Compound  Space group  System  experiment  Functional  Remark  Result
Ge2Ta2O7  Fd-3m, cubic  at the lattice parameters of Sn2Ta2O7  -  PBE0@PBE  -  calculated VBM–CBM gap 4.44 eV
Mg2Cu3O5  R3m, rhombohedral  -  -  MACE-MPA-0 (machine-learned potential)  -  single-crystal elastic constant C44 14.61 GPa; Voigt-Reuss-Hill Poisson ratio ν_VRH 0.412; polycrystalline P-wave velocity 5.784 km s⁻¹; S-wave velocity of the polycrystalline material 2.232 km s⁻¹; Debye temperature from elastic wave velocities 329.8 K
Ru7Co  Im-3m, cubic  -  -  DFT-PBE  -  magnetic moment per atom 0.58 μB per atom
benitoite (BaTiSi3O9)  -  +1% biaxial strain parallel to (10-10)  unstrained BaTiSi3O9 (P-6c2): volume 13.31 Å³/atom (diffraction)  rigid-ion Morse (force field)  -  cell volume per atom 14.0 Å³ per atom
WMoTe4  -  free-standing 2D crystal  -  DFT-PBE  -  electron affinity (EA) 3.72 eV
PbBiSbTe4  I-4m2, tetragonal  -  -  rSCAN  doubtful: it includes the strain energy of another functional's geometry  enthalpy of formation -0.15 eV/atom
Mn2SSe  P-6m2, hexagonal  uniaxial strain ∥ [1-100]: +2%, transverse dimensions constant  -  DFT-PBE  doubtful  electronic DOS in a window of about ±0.2 eV centered on the Fermi energy 0.170 states/eV per atom; mean Fermi velocity ⟨vF⟩ 2.918 10⁵ m/s
double perovskite Ba2CaMoO6  -  +3% (001) biaxial strain, out-of-plane dimension fixed  -  DFT-PBE  doubtful  directionally averaged hole effective mass (harmonic mean) 1.945 m_0
LiRuZn2  Fm-3m, cubic  at the lattice parameters of ScRuZn2  -  DFT-PBE  -  nearest-neighbor distance averaged over all atoms 2.722 Å; average distance from the Li site to its 8 nearest neighbors 2.722 Å
LiFeO2  I41/amd, tetragonal  -  -  MACE-MPA-0 (machine-learned potential)  doubtful  cell volume per atom 9.8 Å³ per atom
CdZn2Te3  P3m1, trigonal  -2% uniaxial strain parallel to [1-100]  -  PET-MAD-S 1.6 (machine-learned potential)  -  cell volume per atom 30.4 Å³ per atom
NbMoN2  P-3m1, trigonal  +2% (0001) biaxial strain, out-of-plane dimension fixed  -  DFT-PBEsol  -  electronic DOS in a window of about ±0.2 eV centered on the Fermi energy 0.406 states/eV per atom; mean Fermi velocity ⟨vF⟩ 5.760 10⁵ m/s; strain-induced change in total energy 18.49 meV/atom; avg. in-plane stress (+ = tension) 14.53 GPa
Lu2RhCoC2  Pmmm, orthorhombic  -  -  DFT-PBEsol  -  electronic DOS in a window of about ±0.2 eV centered on the Fermi energy 0.529 states/eV per atom
kesterite-type Cu2HgSnSe4  -  -2% biaxial strain parallel to (001)  -  PBEsol+D3(BJ)  -  strain-induced change in total energy 3.978 meV/atom; avg. in-plane stress (+ = tension) -1.091 GPa
HgSeWO6  P-421m, tetragonal  -  -  rev-vdW-DF2  -  directionally averaged hole effective mass (harmonic mean) 1.689 m_0
trigonal Se  P3221, trigonal  -3.6% biaxial strain parallel to (10-10)  -  PBE+D3(BJ)  -  strain-induced change in total energy 12.99 meV/atom; avg. in-plane stress (+ = tension) -2.231 GPa
CrMoO6  P4212, tetragonal  -  -  DFT-PBEsol  -  cell volume per atom 13.5 Å³ per atom
NiAl  R-3m, rhombohedral  -  NiAl (Pm-3m): volume 11.96 Å³/atom (diffraction)  PET-OMat-S (machine-learned potential)  -  cell volume per atom 12.6 Å³ per atom
Mg2Si  Fm-3m  -  smallest direct gap 2.1 eV (fluorite, Γ15 to Γ1 transition, from optical spectra)  DFT (r2SCAN)  -  calculated Eg (direct) 2.492 eV
Cr2Ga  I4/mmm  -  -  DFT-PBEsol  -  electronic DOS in a window of about ±0.2 eV centered on the Fermi energy 0.875 states/eV per atom; mean Fermi velocity ⟨vF⟩ 2.675 10⁵ m/s; Hill-averaged shear modulus GH 106.8 GPa; VRH Young's modulus 274.1 GPa; single-crystal elastic constant C11 357.2 GPa; single-crystal elastic constant C12 150.5 GPa
CsAgO  I4/mmm  started as I4/mmm  -  LAK  -  calculated Eg (direct) 1.805 eV
CsKCr4As4  C2/m  at 1 GPa  -  DFT-PBE  -  cell parameter a 16.67 Å; unit-cell edge length b 3.781 Å; c-axis lattice parameter 6.667 Å; density ρ 5.478 g/cm3; nearest-neighbor distance averaged over all atoms 2.608 Å; shortest center-to-vertex distance in the As coordination polyhedron 2.420 Å
Mg2CuZnO4  R3m  -  -  SevenNet-l3i5 (machine-learned potential)  -  enthalpy of formation -1.74 eV/atom
Na2FeO3  Cmc21, orthorhombic  -0.5% biaxial strain parallel to (001)  -  DFT-PBEsol  -  cell volume per atom 13.9 Å³ per atom
antiperovskite Sr3SnO  -  -3% uniaxial strain parallel to [110]  -  DFT (r2SCAN)  without LO-TO splitting  highest optical phonon frequency at Γ 277 cm-1
Mn2RuPtP2  Pmn21  -  -  DFT-PBEsol  -  electronic DOS in a window of about ±0.4 eV centered on the Fermi energy 0.445 states/eV per atom; spin polarization P close to the Fermi level -21.93 %; largest atomic spin magnetic moment 2.934 μ_B
TaMoSe3Te  P3m1  -  -  DFT-PBE  doubtful: it includes the strain energy of another functional's geometry  enthalpy of formation -0.55 eV/atom
HfNiSi2  Pmn21, orthorhombic  -  -  DFT-PBE  doubtful: it includes the strain energy of another functional's geometry  enthalpy of formation -0.57 eV/atom
MgCd7O8  R3m, rhombohedral  -  -  PBEsol+D3  -  cell volume per atom 15.4 Å³ per atom
AlAg  P4/mmm, tetragonal  -  -  EAM (force field)  -  bulk elastic modulus 93 GPa
YLuO3  P3m1, trigonal  -  -  DFT-PBEsol  -  calculated VBM–CBM gap 4.31 eV
Ga3N2P  Imm2, orthorhombic  -  -  DFT-PBE  doubtful: the gap is so narrow that the bands may be crossed or inverted  calculated Eg (direct) 0.114 eV